Crystal	Symmetry	System	Method	Remark	Result	lab value
tetragonal Nb₂TiCN₂	I4mm	-	PBEsol	-	formation energy from the elements -1.23 eV atom⁻¹	-
hexagonal AlAuTi	P6̄2m	on the lattice of TiIrAl	PBEsol	-	calculated E_gap 0.00 eV	-
Cu2ZnPbSe4	I-42m	-	vdW-DF3-opt1	-	electronic DOS in a window of about ±0.2 eV centered on the Fermi energy 0.314 states/eV per atom	-
M-type LuTaO4	C2/c	-	DD-RSH-CAM	-	calculated smallest direct gap 7.085 eV	-
tetragonal Ta₄GeSi	I422	on the lattice of Hf4GeSi	LDA	-	electronic DOS in a window of about ±0.2 eV centered on the Fermi energy 0.635 states/eV per atom	-
alpha-PtTi	-	+3% uniaxial strain along [001]	r2SCAN	-	cell length a 4.542 Å; b-axis lattice constant 2.755 Å; c 4.999 Å; crystal density 12.90 g/cc; average nearest-neighbor distance 2.718 Å; shortest Ti–neighbor distance in the first coordination shell 2.718 Å	PtTi (Pmma): a = 4.592, b = 2.761, c = 4.838 Å (powder, on the paper's own axes)
monoclinic LiHF	C2/m	-	rev-vdW-DF2	-	volume 9.1 Å3/atom	-
hexagonal InNiTi	P6₃/mmc	-	r2SCAN	-	crystal density 7.844 g/cc; average nearest-neighbor distance 2.624 Å; cell length a 4.452 Å; c 5.461 Å; average nearest-neighbor distance at the 11-coordinate Ni site 2.785 Å	-
Cu3Sn	I4/mmm	-	r2SCAN	-	crystal density 9.177 g/cc; average nearest-neighbor distance 2.696 Å; cell length a 3.853 Å; c 7.542 Å; average nearest-neighbor distance at the 12-coordinate Sn site 2.705 Å	Cu3Sn (orthorhombic Cu3Ti type, Pmmn): density 8.9 g/cm³
rhombohedral TiCaO₃	R3̄	-	GW (G₀W₀@r2SCAN)	-	calculated E_gap 5.82 eV	TiCaO3 (Pnma): band gap 3.5 eV (powder)
tetragonal TiCuGe	I4/mmm	-	PET-OMat-S (machine-learned potential)	without LO-TO splitting	highest-frequency Γ mode without LO–TO splitting 280 cm-1	-
tetragonal TiZrBa₂N₄	P4mm	+1.2% biaxial strain in the (001) plane	PBEsol	-	softest optical mode frequency at q = 0 (negative if unstable) 78.77 cm-1	-
trigonal PtNaRbF₆	P312	-	SOGGA	-	volume 18.4 Å3/atom	-
Ni2CuSn	P63/mmc	-	r2SCAN	-	volume 13.8 Å3/atom	Ni2CuSn (Fm-3m): volume 13.05 Å³/atom (diffraction)
orthorhombic TiSc₂Te₄	Cmmm	-	PET-OMat-S (machine-learned potential)	-	bulk modulus B0 45 GPa	-
monoclinic ScYSe₂O₆F₂	Pm	-	SevenNet-0 (machine-learned potential)	-	softest optical mode frequency at q = 0 (negative if unstable) 55.07 cm-1	-
trigonal InVSbF₆	P3	-	r2SCAN	-	largest on-site spin moment 2.360 μ_B	-
LaScGeO5	C2/c	-	WC	-	conduction-band effective mass 0.50 m_0	-
CoBr3	C2/m	on the lattice of RhBr3	r2SCAN+rVV10	-	softest optical mode frequency at q = 0 (negative if unstable) 79.00 cm-1	-
tetragonal ZnMgO₂	P4̄m2	-	PET-OMAD-S (machine-learned potential)	without LO-TO splitting	highest-frequency Γ mode without LO–TO splitting 530 cm-1	-
trigonal VMoS₂Se₂	P3m1	at 1 GPa	r2SCAN+D3(BJ)	-	net spin moment 0.16 μ_B/atom	-
monoclinic Sr₂Li₃NaSe₄	Cm	-	PBEsol	without LO-TO splitting	highest-frequency Γ mode without LO–TO splitting 352 cm-1	-
Zn3Ga5	R-3m	-	PBEsol	-	softest optical mode frequency at q = 0 (negative if unstable) -38.31 cm-1	-
monoclinic Cd₂MgPClI₂	Pm	-	r2SCAN	-	formation energy from the elements -0.92 eV atom⁻¹	-
NbRh2	Cmcm	-	SevenNet-0 (machine-learned potential)	without LO-TO splitting	highest-frequency Γ mode without LO–TO splitting 198 cm-1	-
rhombohedral Mg₂Be₂SeTe₃	R3m	-	PBEsol	-	elastic tensor component C13 29.10 GPa; elastic tensor component C33 100.8 GPa; elastic tensor component C44 11.45 GPa; Poisson's ratio (Voigt–Reuss–Hill average) 0.329; polycrystalline longitudinal sound velocity 4.142 km/s; transverse sound velocity vt of the polycrystalline aggregate 2.091 km/s	-
hexagonal MoN₂	P6̄m2	-3% biaxial strain in the (0001) plane, other dimensions held	PBEsol	-	energy relative to the unstrained structure 42.69 meV per atom; mean in-plane stress σ∥ (positive = tensile) -25.66 GPa	-
tetragonal C₂HgN₂	I4̄2d	-	LDA	-	calculated smallest direct gap 4.593 eV	-
tetragonal NaBr	P4₂/mnm	-	HSE06	-	calculated smallest direct gap 5.401 eV	NaBr (NaCl structure, Fm-3m): band gap 7.5 eV
zinc-blende BeO	-	-1.5% biaxial strain in the (001) plane	DD-r2SCANH	-	calculated E_gap 10.53 eV	unstrained BeO (P63mc): band gap 10.6 eV
tetragonal Ni₂FeMgC	P4/mmm	-1.5% uniaxial strain along [100], other dimensions held	PBEsol	-	net spin moment 0.02 μ_B/atom	-
cubic Ag₂LaIn	Fm3̄m	-	PBEsol	-	crystal density 8.681 g/cc; average nearest-neighbor distance 3.078 Å; cell length a 7.108 Å; average nearest-neighbor distance at the 6-coordinate In site 3.078 Å	a = 7.156 Å (diffraction)